Compound & Space group & System & Theory & Result & lab value \\
\hline
Tb2O3 & C2/m & - & r²SCAN & electrons per atom (filled shells, Tb 5d) 1.2; band centre from the valence band top (filled shells, Tb 5d) -2.12 eV; electrons per atom (filled shells, O 2p) 4.9; band centre from the valence band top (filled shells, O 2p) -1.50 eV & - \\
F7 Rb1 Yb1 Zr1 & Cmcm & - & r²SCAN & energy above hull 1 meV/atom; cohesive energy 5.36 eV/atom; density 4.81 g/cm³; formation energy with spin-orbit coupling -3.897 eV/atom & - \\
Al2 Ba1 S4 & Cccm & - & r2SCAN+rVV10 & electron density of states mass 0.75 m_e; effective density of conduction states at 300 K 1.6e+19 per cm³; distance to the next conduction band 0.33 eV; hole mass 1.4 m_e; hole density of states mass 2.7 m_e; effective density of valence states at 300 K 1.1e+20 per cm³ & - \\
Ca3 Sn3 Zn2 & Cmcm & - & r²SCAN & reflectance (450 nm) 59 %; reflectance (550 nm) 56 %; reflectance (633 nm) 55 %; reflectance (650 nm) 55 % & - \\
Be2 Sc1 Si2 Ti1 & P$\bar{3}$m1 & - & r²SCAN & states at the Fermi level per eV per atom of its element (Sc 3d) 0.66; states at the Fermi level per eV per atom of its element (Ti 3d) 0.92; states at the Fermi level per eV per atom of its element (Si 3p) 0.11 & - \\
Ir1 Se3 Sn1 & P2$_{1}$/m & 119Sn Mössbauer parameters & r2SCAN+rVV10 & isomer shift against CaSnO3 or SnO2 (Sn) 2.71 mm/s; quadrupole splitting (Sn) 0.34 mm/s; field gradient Vzz (Sn) -3.95 ×10²¹ V/m²; field gradient's asymmetry (Sn) 0.51 & - \\
Bi1 Eu2 Nb1 O6 & C2/m & - & r²SCAN & quadrupole coupling size (Bi) 41.1 MHz; highest NQR line (Bi) 6.71 MHz; field gradient Vzz (Nb) -1.57 ×10²¹ V/m²; field gradient's asymmetry (Nb) 0.41; quadrupole coupling size (Nb) 12.1 MHz; highest NQR line (Nb) 1.99 MHz & - \\
Na1 Pa1 Se4 Tl2 & P2/m & - & r²SCAN & r2SCAN gap without the coupling 0.82 eV & - \\
In1 Te3 & Cmcm & - & r2SCAN+rVV10 & permittivity at 633 nm (ε1) -8.6; permittivity at 633 nm (ε2) 22 & - \\
Sr18Fe6Ru3O34 & C2/m & - & HSE & sizes of the largest moments within atomic spheres (Fe) 3.86 μB; sizes of the largest moments within atomic spheres (Ru) 1.56 μB; sizes of the largest moments within atomic spheres (O) 0.23 μB & - \\
Fr2 Sb3 & Fmmm & - & HSE & computed band gap 0.61 eV & - \\
Na1 O3 Pu1 Rb1 & P2$_{1}$/m & - & r2SCAN shifted to the HSE06 gap & refractive index at 589 nm (at 40° from a) 1.76; refractive index at 589 nm (at 20° from b) 1.89; refractive index at 589 nm (at 40° from c) 1.97 & - \\
Au1 Zn2 Zr1 & Cmcm & - & r²SCAN & mean interband ε2 from 800 to 2500 nm 32 & - \\
Ir1 Ni4 Pt5 & P4/mmm & - & r²SCAN & volume 13.4 Å³/atom & - \\
Al1 Ba1 Pt2 Zn1 & I$\bar{4}$m2 & - & r²SCAN & reflectance (450 nm) 46 %; reflectance (550 nm) 55 %; reflectance (633 nm) 64 %; reflectance (650 nm) 65 % & - \\
Br2 Cl3 Rb1 Tl4 & Immm & - & r2SCAN+rVV10 & electron density of states mass 1.2 m_e; effective density of conduction states at 300 K 3.1e+19 per cm³; distance to the next conduction band 0.19 eV; hole mass 0.76 m_e; hole density of states mass 1.7 m_e; effective density of valence states at 300 K 5.7e+19 per cm³ & - \\
Sr2MgPt & Cmcm & - & r²SCAN & nearest neighbours (Mg–Pt) 2.64 Å; nearest neighbours (Sr–Pt) 3.20 Å & - \\
Ge1 O5 Sn1 Sr1 & C2/c & - & r²SCAN & distance to the next valence band 0.19 eV & - \\
Be2 Ni1 O10 Si2 Yb2 & P2$_{1}$/c & - & r2SCAN+U & field gradient Vzz (Be) -0.36 ×10²¹ V/m²; field gradient's asymmetry (Be) 0.17; quadrupole coupling size (Be) 0.467 MHz; highest NQR line (Be) 0.234 MHz; field gradient Vzz (Ni) -7.69 ×10²¹ V/m²; field gradient's asymmetry (Ni) 0.35 & - \\
Ga1 Pd5 Y2 & I4mm & - & r²SCAN & width of hyperbolic range 0.00 eV; mean interband ε2 from 800 to 2500 nm 37 & - \\
N3 Np1 Sr1 & C2/m & 237Np Mössbauer parameters & r²SCAN & mean isomer shift against NpAl2 -68 mm/s & - \\
CsLuCuTe3 & P21/m & - & r2SCAN+rVV10 & mean Bader charge (Cs) 0.78 e; mean Bader charge (Lu) 1.77 e; mean Bader charge (Cu) 0.22 e; mean Bader charge (Te) -0.92 e & - \\
damaraite (Pb$_{3}$O$_{2}$(OH)Cl) & - & - & r2SCAN+rVV10 & computed least direct gap 2.50 eV; computed band gap with spin-orbit coupling 2.38 eV & - \\
Cs2 I6 In1 Rb3 & C2/m & - & r2SCAN+rVV10 & volume 49.9 Å³/atom & - \\
C$_{8}$H$_{12}$N$_{2}$O$_{6}$ & P2$_{1}$/c & - & r2SCAN + spin-orbit coupling & valence spin splitting 0.00 meV; valence spin splitting coefficient α 0.00 eV Å; conduction spin splitting 0.00 meV; conduction spin splitting coefficient α 0.00 eV Å & - \\
Al1 Bi2 Ga1 & I$\bar{4}$2d & - & r2SCAN+rVV10 & field gradient's asymmetry (Bi) 0.98; quadrupole coupling size (Bi) 128 MHz; highest NQR line (Bi) 19.5 MHz & - \\
alluaudite-type Na$_{2}$Fe$_{3}$(PO$_{4}$)$_{3}$ & - & - & r2SCAN+U & volume 11.0 Å³/atom & volume 11.13 Å³/atom (diffraction) \\
Co1 Rh1 Ti1 Zn1 & F$\bar{4}$3m & - & r²SCAN & states at the Fermi level per eV per atom of its element (Ti 3d) 0.31; states at the Fermi level per eV per atom of its element (Co 3d) 0.21; states at the Fermi level per eV per atom of its element (Rh 4d) 0.14; states at the Fermi level per eV per atom of its element (Zn 3d) 0.006 & - \\
La4 O1 Sn2 & I4/mmm & - & r²SCAN & mean Bader charge (La) 1.36 e; mean Bader charge (Sn) -2.01 e; mean Bader charge (O) -1.43 e & - \\
Ag2 O4 Tb1 Tm1 & P$\bar{3}$m1 & - & r²SCAN & electron density of states mass 0.63 m_e; effective density of conduction states at 300 K 1.3e+19 per cm³; distance to the next conduction band 1.11 eV; hole mass 2.4 m_e; hole density of states mass 11 m_e; effective density of valence states at 300 K 9.6e+20 per cm³ & - \\
C$_{4}$H$_{8}$MnN$_{2}$O$_{6}$ & C2/c & - & r2SCAN+U+rVV10 & gap slope with pressure -22.1 meV/GPa; computed gap slope with log volume 0.35 eV; log moment slope with log volume 0.01; hydrostatic bulk modulus 16.0 GPa & - \\
Rb2Pa2PuTe6 & C2/m & - & r2SCAN+rVV10 & formation energy -1.23 eV/atom & - \\